Within r2SCAN, tetragonal Hg2GeSiAs4 [I-42m, No. 121] is found to have a density of states within about 0.2 eV of the Fermi level of 0.154 states/eV per atom. cubic Zr-Fe-Au compound ZrFe4Au [F-43m, No. 216] (-1.5% equibiaxial strain in (001)) was studied in HSE06, where its volume equals 15 Å³/atom. monoclinic barium radium strontium sulfide (BaRaSr4S6) [C2/m, No. 12] was studied in OFR2 (remark: doubtful: it includes the strain energy of another functional's geometry), where its energy of mixing from RaSr2S3 and BaSr2S3 in the P-3m1 structure equals 1.368 meV/atom. orthorhombic ruthenium platinum oxide (RuPtO4) [Cmmm, No. 65] was studied in PBEsol, where its bulk modulus equals 267 GPa. monoclinic ScHOSe [P2_1/m, No. 11] (lattice fixed to that of YHOSe) was studied in GW (G0W0 from r2SCAN), where its calculated band gap equals 3.1 eV. Within HSE06+D3(BJ), monoclinic In2BiSbS2 [Cm, No. 8] (uniaxial strain ε = -1% along [010]) (remark: without LO-TO splitting) is found to have a highest zone-center phonon of 282 cm-1. AgRhS2 [R-3m] was studied in r2SCAN-L, where its volume equals 20 Å³/atom. Within rev-vdW-DF2, rhombohedral yttrium boride (Y2B) [R-3m, No. 166] is found to have a density of states within about 0.2 eV of the Fermi level of 1.783 states/eV per atom and a mean Fermi velocity of 1.760 10⁵ m/s. Within PBEsol, orthorhombic yttrium lutetium oxide (YLuO3) [Pnma, No. 62] (+3% equibiaxial strain in (001)) is found to have a calculated band gap of 4.1 eV. monoclinic beryllium cadmium selenide (BeCdSe2) [Cm, No. 8] was studied in PBEsol, where its hole mass (harmonic mean over directions) equals 0.314 m_e, its shear modulus (Hill average) equals 27.85 GPa, its Young's modulus (Hill average) equals 72.81 GPa, its Poisson's ratio (Hill average) equals 0.307 and its longitudinal speed of sound in a polycrystal equals 4.334 km/s. rhombohedral InSbO3 [R3m, No. 160] (at 1.5 GPa) was studied in r2SCAN, where its calculated band gap equals 3.6 eV. trigonal titanium tin tantalum selenide (TiSnTaSe6) [P3m1, No. 156] (+1% equibiaxial strain in (10-10)) was studied in HSE06+D3(BJ), where its calculated band gap equals 0.0 eV. Within HSE06, tetragonal Cd-Pt-In compound Cd3Pt4In [I4/mmm, No. 139] is found to have a formation energy of -0.5 eV/atom. Within r2SCAN+rVV10, tetragonal Ag-Ga compound Ag8Ga [I4/mmm, No. 139] is found to have a density of states within about 0.2 eV of the Fermi level of 0.267 states/eV per atom. Within r2SCAN+D3(BJ), monoclinic SnPdTe3S [Cm, No. 8] (remark: doubtful) is found to have a density of states within about 0.2 eV of the Fermi level of 0.390 states/eV per atom, a shear modulus (Hill average) of 9.78 GPa, a Young's modulus (Hill average) of 27.64 GPa and a Poisson's ratio (Hill average) of 0.413. Within PBEsol, InGaAl2N4 [Cm] is found to have a lowest optical phonon at the zone centre (negative if imaginary) of 114.0 cm⁻¹, a mean electronic relative permittivity of 5.733 and a long-wavelength refractive index (mean over directions) of 2.394. trigonal SnGe3C2 [P3m1, No. 156] (+1.6% equibiaxial strain in (0001)) was studied in HSE06, where its volume equals 17 Å³/atom. monoclinic GaAl3As3Sb [Cm, No. 8] (-0.5% equibiaxial strain in (100)) was studied in SevenNet-l3i5 (machine-learned potential), where its volume equals 25 Å³/atom. Within HSE06, cubic Ba2CaSeO6 [Fm-3m, No. 225] is found to have a calculated smallest direct gap of 4.481 eV. Within LDA, SrCaNBr [R-3m] is found to have a formation energy of -1.9 eV/atom. rhombohedral scandium gold sulfide (ScAuS2) [R-3m, No. 166] was studied in r2SCAN, where its hole mass (harmonic mean over directions) equals 0.421 m_e. tetragonal Ag2CuAsTe4 [I-4, No. 82] (+1% equibiaxial strain in (110)) was studied in PBEsol, where its density of states within about 0.2 eV of the Fermi level equals 0.357 states/eV per atom, its energy relative to the unstrained cell equals 1.278 meV/atom and its mean in-plane stress, positive in tension equals 0.696 GPa. Within mTASK, triclinic BaAl2SiSe6 [P1, No. 1] (+2.4% equibiaxial strain in (010)) is found to have a calculated band gap of 4.4 eV. rhombohedral zirconium tin selenide (ZrSn2Se6) [R-3, No. 148] (lattice fixed to that of TiSn2Se6) was studied in mBEEF, where its calculated band gap equals 0.0 eV. Within PBEsol, rhombohedral Ta-Nb-Co-Cu compound TaNbCo3Cu [R3m, No. 160] (+3% equibiaxial strain in (0001)) is found to have a volume of 13 Å³/atom. tetragonal Y-Au compound YAu2 [I4/mmm, No. 139] was studied in HSE06 (remark: doubtful: it includes the strain energy of another functional's geometry), where its formation energy equals -0.9 eV/atom. Experimentally, it has a formation enthalpy of -253.8 kJ/mol (high-temperature direct synthesis calorimetry). Within r2SCAN+D3(BJ)-ATM, MgCuAl [Imma] (at 5 GPa) is found to have a calculated band gap of 0.0 eV. Within PBEsol, hexagonal YAlCO [P6_3mc, No. 186] is found to have a static dielectric constant of 19. Within r2SCAN+rVV10, monoclinic CoNi3F4Br4 [Cm, No. 8] (remark: not the ground state; doubtful) is found to have a hole mass (harmonic mean over directions) of 4.622 m_e. cubic rubidium tantalum fluoride (RbTaF6) [Fm-3m, No. 225] (uniaxial strain ε = +1% along [111]) was studied in r2SCAN (remark: without LO-TO splitting), where its highest zone-center phonon equals 693 cm-1. triclinic NbTe2Br2 [P-1, No. 2] was studied in r2SCAN+D3(BJ), where its electron effective mass equals 0.85 m_e. Rb2CdF4 [I4/mmm] (+0.8% biaxial strain in the (001) plane) was studied in PBEsol, where its calculated band gap equals 3.9 eV.